First-principles data

| compound | symmetry | case | theory | remark | result | lab value |
|---|---|---|---|---|---|---|
| Mo2 Se1 Te7 W2 | P3m1, trigonal | - | optB88-vdW | - | atomic volume 26 Å³ per atom | - |
| As1 In6 O8 P1 | P23, cubic | - | SevenNet-0 (machine-learned potential) | - | min. optical phonon freq. at Γ (imag. as negative) -116.8 1/cm | - |
| Au3 Br2 I1 | I4/mmm, tetragonal | - | MACE-MPA-0 (machine-learned potential) | doubtful: it relaxed to a cell whose proportions differ from the given one's by over 8% | min. optical phonon freq. at Γ (imag. as negative) 21.90 1/cm | - |
| As1 Ga2 P1 | Pmn2_1, orthorhombic | (001) in-plane biaxial strain of -2% | DFT-r2SCAN | - | unit cell dimension a 3.854 Å; b 7.706 Å; c-axis lattice parameter 5.642 Å; crystal density 4.862 g cm⁻³; mean nearest-neighbour (NN) spacing 2.364 Å; shortest Ga nearest-neighbour distance 2.343 Å | - |
| Al3 In1 Pd2 | Fmm2, orthorhombic | (100) in-plane biaxial strain of -1% | MACE-MPA-0 (machine-learned potential) | - | atomic volume 17 Å³ per atom | - |
| yttrium tantalate | P-4m2, tetragonal | - | HSE06@PBE | - | calculated min. direct gap 4.679 eV | YTaO4 (C2/c): optical gap 5.0 eV (single crystal, absorption edge from Tauc plots of polarized transmittance) |
| Cu2TlSe2O10 | C2/m | -1.5% biaxial strain in the (001) plane | DFT-PBEsol | - | longest O bond length in the first coordination shell 1.882 Å | - |
| Mo1 O5 W1 | I4mm, tetragonal | - | DFT-PBE | - | formation energy from the elements -1.9 eV per atom | - |